DFT results

| crystal | space group | case | theory | volume per atom [A^3/atom] | measured |
|---|---|---|---|---|---|
| smithsonite (ZnCO3) | R-3c | - | optB88-vdW | 9.6 | volume = 9.39 Å³/atom (diffraction) |
| Ba2BiNbO6 | P4/mmm | at 2.5 GPa | PBEsol | 15.3 | - |
| Sn2GeSi7 | Imm2 | - | r²SCAN | 23.0 | - |
| TaNb3N4 | Cmmm | - | PET-MAD-S 1.6 (machine-learned potential) | 10.8 | - |
| ordered HgSe0.8Te0.2 | I-4m2 | - | PET-OMat-S+D3(BJ) (machine-learned potential) | 30.6 | - |
| ordered CdSe0.25Te0.75 | P-4m2 | - | PET-OMAD-S (machine-learned potential) | 32.6 | - |
| PtAg2H2 | Immm | - | PBEsol | 11.4 | - |
| Sn3As4 | I-43d | - | PET-MAD-S 1.6 (machine-learned potential) | 27.9 | - |
| InBSb2 | P3m1 | - | PBEsol | 25.3 | - |
| ordered Cd0.5Hg0.5S | Ima2 | - | PBEsol | 25.1 | - |
| Cs2PbSnBr6 | P4/mmm | +1.2% uniaxial strain along [100] | CHGNet 0.3.0 (machine-learned potential) | 42.9 | - |
| YRu3Si2 | P6/mmm | -1.5% biaxial strain in the (10-10) plane | PET-MAD-S 1.6 (machine-learned potential) | 15.6 | - |
| Pt2Si3 | P63/mmc | +1.6% biaxial strain in the (0001) plane | RPBE | 16.8 | - |
| Nb2CN | Amm2 | - | PBEsol | 10.8 | - |
| Cu | - | +2.4% uniaxial strain along [111] | LDA | 11.1 | unstrained Cu (Fm-3m): volume = 11.81 Å³/atom (diffraction) |
| CsBe3MnF9 | P-6c2 | - | PBE+U | 15.3 | - |
| SbBr3 | C2/m | - | r2SCAN+rVV10 | 33.6 | SbBr3 (P212121): volume = 34.39 Å³/atom (diffraction) |
| Hf2Zr2C3N | R-3m | -0.5% biaxial strain in the (0001) plane | PET-OMat-S (machine-learned potential) | 12.5 | - |
| TiGeSi | Fdd2 | - | PBEsol | 14.6 | - |
| GeSi5 | P3m1 | - | GFN1-xTB (tight binding) | 22.4 | - |
| Cd4S2SeTe | Pm | - | r2SCAN+rVV10 | 23.3 | - |
| Zr10AlPb6Sn | P-31m | +2.25% uniaxial strain along [11-20] | r²SCAN | 22.9 | - |
| ordered Sn0.0625Ge0.0625Si0.875 | P-42m | - | PBE | 21.4 | - |
| ordered Ge0.0625Si0.9375 | Amm2 | -1.6% biaxial strain in the (010) plane | Tersoff (force field) | 19.8 | - |
| In2GeSiO7 | Cm | - | PBEsol | 12.4 | - |
| Cs2AgFeF6 | P-3m1 | - | PBE+U | 18.9 | - |
| rock-salt RbCl | Fm-3m | - | PBE+D4 | 37.0 | volume = 35.60 Å³/atom (diffraction) |
| InGaNAs | P3m1 | - | PBE | 19.6 | - |
| La2Ag4PbGa | R-3m | - | LDA | 21.5 | - |
| ordered Hf0.5Zr0.25Ti0.25O2 | C222 | - | PBEsol | 13.3 | - |
| Ni4Pt2Si3 | Amm2 | +1% uniaxial strain along [010] | PBE | 12.8 | - |
| Li2CaV2O7 | Cmcm | - | PBE+U | 10.4 | - |